Computed values

## Pb6 S3 Se2 Te1 in P2/m, -2% uniaxial strain parallel to [100]
PET-OMat-S (machine-learned potential) results
average volume per atom: 29.3 Å³/atom

## SbAl2PAs2 in Imm2
SCAN results
remark: doubtful
density of states N(E) averaged over approximately E$_{F}$ ± 0.2 eV: 0.120 states/eV per atom

## hcp cobalt in P6$_{3}$/mmc
PBE results
total magnetic moment per atom: 1.63 μ_B/atom
experiment: saturation moment per atom = 1.72 μB (from saturation magnetisation)

## LiIO3 in P63, +1% biaxial strain in the (0001) plane
PBE results
lattice parameter a: 5.578 angstrom
c-axis lattice parameter: 5.276 angstrom
crystallographic density D$_{x}$: 4.249 g/cm^3
mean NN distance: 1.887 angstrom
shortest bond length from I to its first coordination sphere: 1.835 angstrom
d$_{max}$ from I to its first coordination shell: 1.835 angstrom
experiment: unstrained LiIO3 (P63): density = 4.502 g/cm³ (305 K); unstrained LiIO3 (α, P63): a = 5.481, c = 5.171 Å (single crystal)

## arsenic trichloride, nanosheet
HSE06 results
calculated electronic band gap: 3.89 eV

## BaSeO4 in F-43m, at 2.5 GPa
PBEsol results
average volume per atom: 17.3 Å³/atom
experiment: BaSeO4 (Pnma) at ambient pressure: volume = 15.63 Å³/atom (293 K, diffraction)

## Pt3NiSi8 in Cmmm, at 5 GPa
r²SCAN results
density of states N(E) averaged over approximately E$_{F}$ ± 0.4 eV: 0.250 states/eV per atom

## ordered Ge$_{0.5}$Si$_{0.5}$O$_{2}$ in Cmmm, -1% uniaxial strain parallel to [100]
mBJ results
calculated electronic band gap: 4.83 eV

## C4 Cr3 V1 in Pmmm
PET-OMat-S (machine-learned potential) results
Hill shear modulus: 182.8 GPa
E$_{VRH}$: 448.5 GPa
ν$_{VRH}$: 0.227
longitudinal wave speed c$_{L}$ in a polycrystal: 9.153 km/s
polycrystalline transverse sound velocity: 5.441 km/s
Debye characteristic temperature from elastic data: 876.5 K

## Ga1 N6 Sc5 in P-6m2, +3% uniaxial strain parallel to [0001]
LDA results
m$_{e}$*: 0.51 m0

## Ag1 In1 Sn1 in F-43m
LDA results
density of states N(E) averaged over approximately E$_{F}$ ± 0.2 eV: 0.316 states/eV per atom
average electron speed at the Fermi level: 9.659 10⁵ m/s

## orthorhombic ruthenium diboride, biaxial ε$_{∥}$ = +1.6%, (001) plane
r2SCAN+rVV10 results
density of states N(E) averaged over approximately E$_{F}$ ± 0.2 eV: 0.193 states/eV per atom
elastic strain energy: 8.662 meV per atom
half-trace of the in-plane stress tensor (compression negative): 9.632 GPa